Simulation summary

crystal & symmetry & system & experimental value & functional & remark & result \\
\hline
Ag$_2$AlCu$_2$InZr$_2$ & P-4m2, no. 115 & lattice fixed to that of Zr$_2$Pd$_2$Ag$_2$InAl & - & HSE12s+SOC & doubtful: the k-mesh, or the interpolation on it, may be too coarse & electronic DOS in a window of about ±0.2 eV centered on the Fermi energy 0.337 states/eV per atom \\
HgRb$_2$Se & Fm-3m, no. 225 & - & - & r2SCAN & - & heat of formation -0.9 eV/atom \\
TiNbMo3 & R3m & - & - & r2SCAN & - & V/N 16 A^3/atom \\
AlLa$_3$O & Pm-3m, no. 221 & - & - & r2SCAN & - & electronic DOS in a window of about ±0.4 eV centered on the Fermi energy 0.651 states/eV per atom; G$_H$ 41.00 GPa; E$_{VRH}$ 103.2 GPa; elastic tensor component C$_{11}$ 133.4 GPa; elastic tensor component C$_{12}$ 40.01 GPa; elastic tensor component C$_{44}$ 37.58 GPa \\
Ga$_2$InTi & P4/mmm, no. 123 & - & - & LDA & - & V/N 17 A^3/atom \\
MgPb$_2$S$_4$Sn & P2/m, no. 10 & uniaxially strained by +2.4% along [100] & - & r2SCAN & - & total energy per atom referenced to zero strain 2.702 meV atom⁻¹; stress along the uniaxial loading direction (positive for tension) 1.571 GPa \\
N$_4$NbTiV$_2$ & P3m1, no. 156 & - & - & HSE06 & - & V/N 11 A^3/atom \\
HfO$_8$Ti$_3$ & C222, no. 21 & - & - & WC & - & V/N 12 A^3/atom \\
S$_5$Ta$_2$ & C2/c, no. 15 & - & - & LDA & doubtful: it includes the strain energy of another functional's geometry & heat of formation -0.9 eV/atom \\
Cu$_5$Si & P-62m, no. 189 & -3% [11-20] uniaxial strain, lateral dimensions fixed & - & HSE06 & without LO-TO splitting & maximum zone-center phonon frequency (no LO-TO splitting) 286 cm-1 \\
Au$_3$SbSe$_4$ & I-42m, no. 121 & - & - & LDA & - & calculated energy gap 0.0 eV \\
SrAu4ZnIn & I-4m2 & - & - & HISS & - & calculated energy gap 0.0 eV \\
HfSnS2Te2 & P-3m1 & - & - & rVV10 & - & heat of formation -0.6 eV/atom \\
beta-As2Te3 & R-3m & -3% uniaxial strain along [0001] & unstrained As2Te3 (C2/m): density 6 g/cm³ (300 K); unstrained As2Te3 (R-3m): a = 4.047, c = 29.492 Å (300 K, powder diffraction) & r2SCAN+D3(BJ) & - & lattice parameter a 4.070 Å; c lattice constant 28.80 Å; volumetric mass density 6.422 g/cm^3; average nearest-neighbour interatomic distance 2.857 Å; shortest As–X distance (X in the first shell) 2.829 Å; longest As bond length in the first coordination shell 2.969 Å \\
α-PbO2-type GeO$_2$ & Pbcn, no. 60 & [010]–[100] shear strain: +4.5% & unstrained GeO2 (P42/mnm): static permittivity 14.5 (single crystal, in the basal plane, infrared reflectance) & r2SCAN & - & static relative permittivity 13 \\
AgTi$_4$ & I4/mmm, no. 139 & - & - & vdW-DF3-opt1 & - & heat of formation 0.0 eV/atom \\
BaNiCu & P-6m2 & - & - & PBEsol & without LO-TO splitting & maximum zone-center phonon frequency (no LO-TO splitting) 213 cm-1 \\
AuF$_2$Na & P6$_3$/mmc, no. 194 & lattice fixed to that of NaAgF$_2$ & - & r2SCAN & - & average nearest-neighbour interatomic distance 2.294 Å; mean distance d$_{avg}$ of the 6 nearest atoms from the Au site 2.533 Å \\
HfZn & P4/mmm, no. 123 & lattice fixed to that of TiZn & - & PBEsol & - & resistivity ρ at 300 K 12 μΩ cm \\
AgBa$_2$CuS$_4$ & P4/mmm, no. 123 & - & - & optB86b-vdW & - & electronic DOS in a window of about ±0.2 eV centered on the Fermi energy 0.362 states/eV per atom \\
CN$_3$Ta$_3$Ti & P4mm, no. 99 & - & - & PBEsol & - & bulk elastic modulus 336 GPa \\
CuInNi$_2$ & P4/mmm, no. 123 & - & - & LDA & - & bulk elastic modulus 186 GPa \\
SSe$_3$Zn$_4$ & P3m1, no. 156 & P = 4.5 GPa & - & HSE06 & - & V/N 21 A^3/atom \\
Y2Ni2Te & P-6m2 & - & - & PBEsol & without LO-TO splitting & maximum zone-center phonon frequency (no LO-TO splitting) 260 cm-1 \\
Pd$_5$SbTi & P4/mmm, no. 123 & - & - & r2SCAN & - & V/N 17 A^3/atom \\
AlClI2 & P1 & - & - & rVV10 & - & ω$_{max}$(Γ) of the simulation cell 337.0 cm-1 \\
AsBaLi$_2$P & I4mm, no. 107 & - & - & LDA & - & V/N 20 A^3/atom \\
CNNaO & R-3, no. 148 & - & - & r2SCAN+D3(BJ)-ATM & - & lowest zone-centre optic mode frequency (negative when imaginary) 56.77 cm-1; one-third of the trace of the high-frequency dielectric tensor 2.046; n$_∞$ (orientational average) 1.430; double refraction (n$_e$ − n$_o$) 0.271 \\
CuHfPd & P4/nmm, no. 129 & - & - & HSE12+SOC & - & electronic DOS in a window of about ±0.2 eV centered on the Fermi energy 0.258 states/eV per atom \\
Hf$_2$Te & I4/mmm, no. 139 & lattice fixed to that of Ti$_2$Te & - & r2SCAN & - & 300 K lattice-scattering resistivity in the basal plane 15.41 μΩ cm; c-axis resistivity due to electron-phonon scattering at 300 K 11.48 μΩ cm; EPC constant λ 0.374; electron mean free path at 300 K 8.366 nm \\
LuN$_4$Sc$_3$ & P-6m2, no. 187 & - & - & PBEsol & - & V/N 14 A^3/atom \\
CuLiTi$_4$ & Cmmm, no. 65 & - & - & HSE06 & - & electronic DOS in a window of about ±0.2 eV centered on the Fermi energy 0.421 states/eV per atom \\